DFT results

According to PET-OMAD-S (machine-learned potential), In$_3$AlSbP$_3$ [Pmm2, No. 25] has an E$_{form}$ of -0.20 eV atom⁻¹.
At the GGA-PBEsol level, Ag$_2$HgSiO$_4$ [I-42m, No. 121] shows an atomic volume of 14.3 A^3/atom.
At the r²SCAN level, Sn$_3$Ge$_3$S$_2$Te$_4$ [Cm, No. 8] (remark: doubtful: the cells may differ in a second way, such as a distortion that only some of them made, so their differences needn't come from the stated change) shows a highest phonon frequency at q = 0 for the cell used in the calculation of 227.8 1/cm.
According to GGA-PBEsol, SrO [P63/mmc] (on the lattice of BaO) (remark: without LO-TO splitting) has a highest Γ-point phonon frequency of 258 1/cm. Experimentally, unstrained SrO (Fm-3m) has a highest zone-centre phonon of 224.2 cm⁻¹ (TO mode).
According to mBEEF, Hf$_4$CO$_3$ [P4/mmm, No. 123] (using the Hf$_4$CN$_3$ cell parameters) has a theoretical band gap E$_g$ of 0.00 eV.
According to HSE, MgLiCuSnS$_4$ [I-4, No. 82] ((001)-plane biaxial strain: +3%) (remark: without LO-TO splitting) has a highest Γ-point phonon frequency of 362 1/cm.
At the r²SCAN level, ScGaAl$_2$N$_4$ [Pmm2, No. 25] ((001) plane strained biaxially by +2%, remaining dimensions unchanged) shows a static relative permittivity of 10.3.
According to SevenNet-0+D3(BJ) (machine-learned potential), Cu2Al2SeSTe2 [C2] (+1.5% uniaxial strain along [010]) has an atomic volume of 23.0 A^3/atom.
At the GGA-PBEsol level, L12 Mn$_3$Ge [Pm-3m, No. 221] (uniaxial [001] strain of +2.4%) shows a net magnetic moment μ of 1.26 μB/atom. In the lab, unstrained Mn3Ge (D0_22, I4/mmm) shows a saturation moment per atom of 0.23 μB (298 K, composition Mn3.4Ge).
According to PET-OMat-S (machine-learned potential), HfNbTiN$_3$ [P312, No. 149] has an incompressibility of 256 GPa.
According to optB86b-vdW, LuIrCoIn [F-43m] has a DOS within ~0.2 eV of E$_F$ of 0.454 states/eV per atom and a Fermi-surface average of v$_F$ of 2.995 10⁵ m/s.
According to r²SCAN, Zr$_2$CuH$_2$ [I4/mmm, No. 139] (using the Zr$_2$PdH$_2$ cell parameters) has a frequency of the lowest Γ-point optical mode (negative values denote imaginary frequencies) of 125.5 1/cm.
According to HSE, GeO2 [I41/amd] has a theoretical smallest direct gap of 5.105 eV. Measurements on GeO2 (rutile, P42/mnm) find a band gap of 4.68 eV.
According to r²SCAN, VB (vanadium monoboride) [I4$_1$/amd, No. 141] has a basal-plane ρ$_e$-ph at 300 K of 13.69 μΩ-cm, a 300 K lattice-scattering resistivity along c of 12.42 μΩ-cm, an electron-phonon mass enhancement parameter λ of 0.233 and an electron mean free path at 300 K of 11.11 nm. When VB (CrB type, Cmcm) is measured, the resistivity is 35 μΩ cm.
At the LDA level, Ag$_2$CuSbS$_4$ [I-42m, No. 121] shows a DOS within ~0.2 eV of E$_F$ of 0.178 states/eV per atom.
According to GGA-PBEsol, SrIn2P2 [R-3m] has a theoretical band gap E$_g$ of 0.22 eV.
At the HSE level, Pd3O8 [R-3] (on the lattice of Ni3O8) shows a DOS within ~0.4 eV of E$_F$ of 0.314 states/eV per atom.
According to AM05, Sc$_2$AgGa [Fm-3m, No. 225] has a DOS within ~0.2 eV of E$_F$ of 0.867 states/eV per atom and a Fermi-surface average of v$_F$ of 2.502 10⁵ m/s.
At the PET-OMat-S+D3(BJ) (machine-learned potential) level, MgThN$_2$ [Pmmn, No. 59] shows an atomic volume of 15.4 A^3/atom.
According to rev-vdW-DF2, InBi (indium bismuthide) [P4/nmm, No. 129] ((001)-plane biaxial strain: +2.4%) (remark: doubtful) has a DOS within ~0.2 eV of E$_F$ of 0.370 states/eV per atom and a strain energy per atom of 6.280 meV/atom.
According to PBEsol+D3, Mg$_4$AsSe$_2$Cl [I4/mmm, No. 139] has a theoretical band gap E$_g$ of 1.28 eV.
According to PET-MAD-S 1.6 (machine-learned potential), V$_2$BC [Amm2, No. 38] has an incompressibility of 279 GPa.
At the HSE level, Sr$_2$Al$_3$ [Fdd2, No. 43] (using the Ca$_2$Al$_3$ cell parameters) shows a DOS within ~0.2 eV of E$_F$ of 0.470 states/eV per atom.
At the GGA-PBEsol level, PdNiCuAl [I-4m2, No. 119] shows a frequency of the lowest Γ-point optical mode (negative values denote imaginary frequencies) of 151.2 1/cm, a basal-plane ρ$_e$-ph at 300 K of 5.748 μΩ-cm, a 300 K lattice-scattering resistivity along c of 2.745 μΩ-cm, an electron-phonon mass enhancement parameter λ of 0.145 and an electron mean free path at 300 K of 25.90 nm.